First-principles data

At the r2SCAN+U level, Sr3Fe2MoO9 [P-3c1] shows a largest atom-resolved magnetic moment of 3.86 μB, a magnetisation μ0M of 0.00 T and an energy gain of the FM state over the most stable alternative spin configuration of -227 meV per magnetic atom.

According to Boltzmann equation in r2SCAN+rVV10, Sc2GeSe [R-3m] (remark: without scattering by electrons; metallic, and in good metals electrons carry most of the heat; the lattice part leaves out scattering by electrons, so may be too high) has an electronic thermal conductivity at 300 K from the Wiedemann–Franz law (r2SCAN) of 29.00 W/(m·K), a ratio of κL in the most conductive direction to that in the least conductive at 300 K (Boltzmann transport, r²SCAN) of 1.05, a lowest directional κL at 300 K (r2SCAN, phonon BTE) of 16.13 W/(m·K) and a mean phonon thermal conductivity κph at 300 K calculated using r2SCAN with van der Waals corrections of 16.69 W/(m·K).

According to r²SCAN, Fe2Ir [I4/mmm] has a G of 102 GPa and an elastic modulus of 266 GPa.

According to r²SCAN, MgW3N4 [Pm-3m] has a vF (rms) of 6.10 10⁵ m/s, an ωp (E ∥ a) of 6.51 eV, an ωp (E ∥ b) of 6.51 eV and an intraband plasma frequency for c-axis polarisation of 6.51 eV.

According to PBE0, Ba2HfO4 [I4/mmm] has a mean atomic volume of 16.7 A^3/atom.

According to r2SCAN with the coupling to phonons, Sc5Al2O2 [Imma] has a linear specific heat coefficient γel (r2SCAN, incl. any SOC correction) of 16.39 mJ/(mol K²).

According to r²SCAN, Ca2HgZnS4 [I-42m] has a mean atomic volume of 26.5 A^3/atom.

According to r2SCANh, AgZn2BO4 [Pmn21] (no spin) has a calculated E_gap of 2.14 eV.

At the r²SCAN level, CuZn2GaTe4 [I-42m] shows a formation energy from the elements of -0.45 eV/atom.

In the lab, In2TiO5 (Pnma) shows a density of 6280 kg/m³, or 6.28 g/cm³. At the r2SCANh level, In2TiO5 [Pnma] shows a calculated lowest direct bandgap of 3.64 eV, a calculated Eg (with SOC) of 3.61 eV, a volumetric mass density of 6.30 g cm⁻³ and an E_hull (compound itself excluded from the hull) of 0 meV atom⁻¹.

When SrTa2O6 (Pnma) is measured, the band gap is 4.4 eV (powder, diffuse-reflection absorption spectroscopy). At the G0W0 with spin-orbit coupling level, SrTa2O6 [Pnma] shows a calculated E_gap of 5.25 eV.

According to an optimally tuned hybrid (PBE-based), NaInNb(PO4)3 [R-3] has a tuned short-range exact-exchange mixing parameter of 34.1 % and a Wannier function spread (tuning orbital) of 0.85 Å².

At the Meep, on r2SCAN level, Ca3Ag2In9 [Immm] shows a wire-grid polarizer extinction ratio at 193 nm of 4.3 dB and a wire-grid transmittance T at λ = 193 nm of 25 %.

At the HSE level, ordered In0.5Al0.5P [P-4m2] shows a magnetization M of 0.00 μB/atom.

According to Boltzmann transport with scattering in proportion to the density of states (r2SCAN's bands fitted to HSE06's, with spin-orbit coupling), Pb3CdSe4 [R-3m] (temperature: 600, bands: hse06) has a Seebeck coefficient S at 600 K and zero doping for a scattering rate proportional to the density of states of 165 μV/K.

According to PBEsol, with the gap widened to HSE06's, Na3SbO4 [P2/c] has an optical dielectric constant ε∞ with the gap opened to match HSE06 of 2.9 and a static dielectric constant ε0 with a scissor correction to the HSE06 gap of 9.7.

According to HSE, ErHSe [P-6m2] (remark: 4f levels left out) has a calculated E_gap of 2.23 eV.

At the r2SCAN+rVV10 level, NdMg5Sb4 [P-3m1] shows a formation energy from the elements of -0.65 eV/atom.

At the r2SCAN, of the electrons alone, at long wavelengths level, BaAu2SnS4 [C222_1] shows a refractive index anisotropy (Δn) of 0.404 and a real part of the refractive index of 2.619.

At the r²SCAN level, the Hf3RhO(130) surface [Cmcm] shows a work function Φ of 3.94 eV.

According to r²SCAN, RaZr2O5 [C2/m] has a lattice thermal conductivity along the a axis at 300 K from the Boltzmann transport equation with r2SCAN of 1.65 W/(m·K), a lattice contribution to the thermal conductivity along b at 300 K (Boltzmann transport, r2SCAN meta-GGA) of 3.06 W/(m·K), a c-axis lattice thermal conductivity at 300 K from the Boltzmann transport equation with r2SCAN of 1.83 W/(m·K), a κ-weighted median phonon MFP (r2SCAN, BTE, 300 K) of 5.8 nm, a directionally averaged lattice thermal conductivity κl at 300 K for a monoisotopic composition (Peierls–Boltzmann equation, r2SCAN) of 2.16 W/(m·K) and a four-phonon contribution to the total scattering rate of heat-carrying phonons at 300 K (BTE, r2SCAN) of 12.0 %.

At the GGA-PBEsol level, KNi2In9 [P6/mmm] shows a bulk elastic modulus of 51 GPa.

At the Boltzmann equation in r2SCAN level, chalcopyrite CuGaSe2 shows a fraction of the phonon thermal conductivity carried by interband tunneling at 300 K (r2SCAN BTE) of 1.62 %, a ratio of κL in the most conductive direction to that in the least conductive at 300 K (Boltzmann transport, r²SCAN) of 1.08, a lowest directional κL at 300 K (r2SCAN, phonon BTE) of 8.09 W/(m·K), an average frequency-normalised phonon broadening at 300 K at the r2SCAN level of 1.7 % and a direction-averaged lattice contribution to the thermal conductivity at 300 K from Boltzmann transport theory at the r2SCAN level of 8.30 W/(m·K).

At the r²SCAN level, Ti2TaGe2 [P4/mbm] shows a G of 98 GPa and an elastic modulus of 245 GPa.